Crystal; Symmetry; System; Functional; Remark; Result; experimental value
In3 La2 Se6 Y1; C2/m; -; SevenNet-0 (machine-learned potential); without LO-TO splitting; highest zone-center phonon 146 cm-1; -
Ir1 Zr3; Pm-3n; at the lattice parameters of Nb3Ir; r²SCAN; -; "mean distance to the nearest neighbour 2.649 Å; mean distance from the Zr site to its 14 nearest neighbours 2.991 Å"; -
Cu3 Nb4 Rh1; Pmmm; -; r²SCAN; -; formation energy -0.07 eV/atom; -
Ga6 S3 Se2 Te1; P3m1; -; SCAN+rVV10; -; "onset of strong absorption (10 per μm) 3.019 eV; reflectance at 589 nm 25.45 %; refractive index at 589 nm 3.034; extinction coefficient at 589 nm 0.062; refractive index at 193 nm 1.780; extinction coefficient at 193 nm 2.258"; -
ordered SnS0.75Te0.25; C2/c; -; r²SCAN; doubtful: it includes the strain energy of another functional's geometry; formation energy -0.33 eV/atom; -
Pd2 V1; Immm; -; r²SCAN+SOC; -; "density of states within about 0.2 eV of the Fermi level 0.808 states/eV per atom; mean Fermi velocity 4.116 10⁵ m/s"; -
HfTiS2Se2; P2/m; on the lattice of HfZrS2Se2; HSEsol; -; theoretical smallest direct gap 1.022 eV; -
Hg1 Pb1 S2; Amm2; pressure: 4 GPa; rMS-RPBEl; -; "density of states within about 0.2 eV of the Fermi level 0.243 states/eV per atom; mean Fermi velocity 5.049 10⁵ m/s"; -
C10H6F6N2O2; P-1; pressure: 6 GPa; r²SCAN+D4; doubtful: the cell isn't fully relaxed; theoretical smallest direct gap 3.256 eV; -
Ag1 Cu1 Pb1 Y1; F-43m; -; optPBE-vdW; -; volume 21.6 Å³/atom; -
Co8 Hf1 Nb3 Ru4; Pm-3m; -; GGA-PBEsol; -; formation energy 0.08 eV/atom; -
Ge2 Mo1 Nb2; P4/mbm; -; GGA-PBEsol; -; formation energy -0.36 eV/atom; -
Ba2UCuS6; Fm-3m; -; HSE; doubtful: it includes the strain energy of another functional's geometry; formation energy -1.45 eV/atom; -
Ag2 Co1; I4/mmm; -; GGA-PBEsol; -; "density of states within about 0.2 eV of the Fermi level 1.063 states/eV per atom; mean Fermi velocity 2.928 10⁵ m/s; spin polarisation near the Fermi level -74.61 %; largest spin moment on one atom 1.742 μB"; -
Fe1 Ni1 Pd1; Imm2; -; PBEsol+DMFT; -; "largest lasting moment of a d shell in the paramagnet 2.612 μB; largest instantaneous moment of a d shell 2.810 μB"; -
La2Mo2C3; C2/m; -1.5% biaxial strain in the (100) plane; GGA-PBEsol; doubtful: the average over energy may be far from the value at the Fermi level itself, and can even change the other way; density of states within about 0.2 eV of the Fermi level 0.430 states/eV per atom; -
As1 Cu1 Np1 O1; P4/nmm; -; r²SCAN; -; "density of states within about 0.2 eV of the Fermi level 0.865 states/eV per atom; spin polarisation near the Fermi level 84.97 %; largest spin moment on one atom 3.371 μB"; -
Ru4Zn3Sn; I4/mmm; -; HSE; -; bulk modulus 203 GPa; -
B2 Fe5 Ti1; Immm; -; r²SCAN; doubtful; volume 10.7 Å³/atom; -
L12 CrPt3; -; -3% isotropic strain within the (110) plane; CHGNet 0.3.0 (machine-learned potential); -; volume 14.8 Å³/atom; unstrained CrPt3 (Pm-3m): volume 14.52 Å³/atom (diffraction)
Ge2 Nb1 Ti2; P4/mbm; -; GGA-PBEsol; -; lowest optical phonon at the zone centre (negative if imaginary) 117.3 cm⁻¹; -
A15 Nb3Sb; -; -; GGA-PBEsol; -; theoretical band gap 0.00 eV; band gap 0 eV (a metal, no gap)
Fe1 H1 Hf1; Pmma; -; PBEsol+DMFT; -; "largest lasting moment of a d shell in the paramagnet 0.699 μB; largest instantaneous moment of a d shell 1.761 μB; mass enhancement of the quasiparticles 2.102"; -
Cd3STe2; Imm2; -2% biaxial strain in the (001) plane; WC; -; "energy relative to the unstrained cell 2.989 meV/atom; mean in-plane stress, positive in tension -0.804 GPa"; -